Calculations on rock-salt NbC (Fm-3m) (+2% biaxial strain in the (110) plane) with r2SCAN yield an average volume per atom of 11.6 A^3/atom. In experiments on unstrained NbC (Fm-3m), the volume is 11.16 Å³/atom (diffraction).

With BEEF-vdW, we obtain for LaZnAl3 (I-4m2) a formation energy of -0.39 eV/atom.

With LDA, we obtain for NbRu3 (Pmm2) (in the MoRu3 lattice) a density of states within about 0.2 eV of the Fermi energy of 1.103 states/eV per atom and an average band velocity magnitude at E_F of 3.656 10⁵ m/s.

With revTPSS, we obtain for SrCaMgAsSb (Cmc21) (remark: doubtful: it includes the strain energy of another functional's geometry) a formation energy of -1.07 eV/atom.